Calculated properties

When KNiH₉C₂O₁₀ in P1̄, triclinic is calculated with r2SCAN+U (remark: has imaginary modes; without LO-TO splitting), the highest phonon wavenumber at q = 0 (without LO–TO splitting) is 3531 cm-1.
We ran r2SCAN meta-GGA on La₈Cu₃O₁₆ in P1, triclinic and found that its nearest-neighbour bond length d(Cu–O) is 1.80 Å and its nearest-neighbour bond length d(La–O) is 2.34 Å.
We ran r2SCAN meta-GGA on K3SbO3 in P213 and found that its highest polar LO phonon frequency is 683 cm-1.
When Cu₃PtO₆ in R3, rhombohedral (at 300 kelvin) is calculated with r2SCAN meta-GGA, the median mean free path of heat carriers is 41 nm, the median vg of heat-carrying phonons is 3.1 km s⁻¹ and the median phonon scattering time for heat-carrying modes is 12 ps.
We ran r2SCAN meta-GGA on ullmannite-type BiIrSe and found that its phonon frequency ω of the mode with the highest Raman intensity is 196 cm-1, its area fraction of the most intense Raman line in per cent is 40, its Raman scattering efficiency of the most intense mode is 24000 ×10⁻⁹ per cm per sr, its summed Raman efficiency ΣS_i (all peaks) is 61000 ×10⁻⁹ per cm per sr and its mean ε∞ is 20.92.
When Ba₂NiUO₆ in Fm3̄m, cubic is calculated with r2SCAN+U (remark: without LO-TO splitting), the highest phonon wavenumber at q = 0 (without LO–TO splitting) is 740 cm-1. Measurements on it find a highest zone-centre phonon of 743 cm⁻¹ (powder, Raman).
When Fe3C-type Pt₃Si is calculated with r2SCAN meta-GGA, the root mean square displacement (RMSD) of Pt along the crystallographic a axis at 298 K is 0.083 Å, the rms displacement of Pt along the b axis at 298 K is 0.079 Å, the rms displacement of Pt along c at 298 K is 0.083 Å, the root mean square displacement (RMSD) of Si along the crystallographic a axis at 298 K is 0.086 Å, the rms displacement of Si along the b axis at 298 K is 0.083 Å and the rms displacement of Si along c at 298 K is 0.090 Å.
We ran r2SCAN meta-GGA on TaMnCoGa in F4̄3m, cubic and found that its rms vibrational amplitude of tantalum along a single axis at T = 0 K is 0.026 Å, its rms vibrational amplitude of manganese along a single axis at T = 0 K is 0.035 Å, its rms vibrational amplitude of cobalt along a single axis at T = 0 K is 0.036 Å and its rms vibrational amplitude of gallium along a single axis at T = 0 K is 0.036 Å.
When BaMnB₂O₅ in P2₁/c, monoclinic is calculated with r2SCAN+U and HSE06, the high-frequency dielectric constant is 2.91, the vibrational part of the static dielectric constant is 4.82, the n is 1.70, the birefringence magnitude is 0.047, the reflectivity below the band gap is 0.068 and the high-frequency polarizability α∞ is 10.9 Å³ per formula unit.
We ran HSE06 hybrid DFT on Mn(SCN)₂ in C2/m, monoclinic and found that its high-frequency dielectric constant is 3.71, its n is 1.93, its birefringence magnitude is 0.571, its reflectivity below the band gap is 0.100 and its high-frequency polarizability α∞ is 13.8 Å³ per formula unit.
When AgCr₄SnSe₈ in F4̄3m, cubic is calculated with r2SCAN meta-GGA, the net spin moment is 0.8 μ_B/atom.
When Na₈Cu₅O₁₀ in Cm, monoclinic is calculated with r2SCAN meta-GGA, the E_form is -1.2 eV atom⁻¹.